compound, space group, case, method, cell volume per atom [Å³/atom], measured
CdZn7O8, P3m1, +2% biaxial strain in the (11-20) plane, DFT-PBEsol, 12, -
P4S9, P21/c, +1% uniaxial strain parallel to [100], rVV10, 25, unstrained P4S9 (P21/c): volume = 25.03 Å³/atom (diffraction)
MnLuLi2Se4, P2/m, -, PET-OMat-S (machine-learned potential), 21, -
HgRuBa2N, P4/mmm, -, DFT (LDA), 24, -
TiSTe, P3m1, ε_biax = +1.2% in the (0001) plane, r2SCAN+D3(BJ), 24, -
FeCo8, I4/mmm, -1% uniaxial strain along [100], PET-OMat-S (machine-learned potential), 11, -
SrO, P63/mmc, ε_biax = +1% in the (11-20) plane, DFT (LDA), 16, unstrained SrO (Fm-3m): volume = 14.99 Å³/atom (diffraction)
Ta5Ti2, I4/mmm, ε_biax = -3.6% in the (100) plane, DFT-r2SCAN, 18, -
MoWGe4, F222, -, DFT-PBEsol, 15, -
NiCuTi4, P4/mmm, under an applied pressure of 8 GPa, DFT-r2SCAN, 14, -
ordered Ba0.8Ca0.2Te, R-3m, ε_biax = +1.5% in the (0001) plane, DFT-PBEsol, 40, -
VPd3, Pm-3m, +0.5% biaxial strain in the (001) plane, MACE-MPA-0 (machine-learned potential), 15, unstrained VPd3 (I4/mmm): volume = 14.34 Å³/atom (diffraction)
Ag3Cu2Pd2, Cm, -, PET-OMAD-S (machine-learned potential), 15, -
Cu2Ba2AsSbF2, P4mm, -, SevenNet-l3i5 (machine-learned potential), 22, -
Hf4BP3, Pm-3m, at 1.5 GPa, PET-OMAD-S (machine-learned potential), 16, -
C4H8N2Se4, C2/m, -, optPBE-vdW, 16, -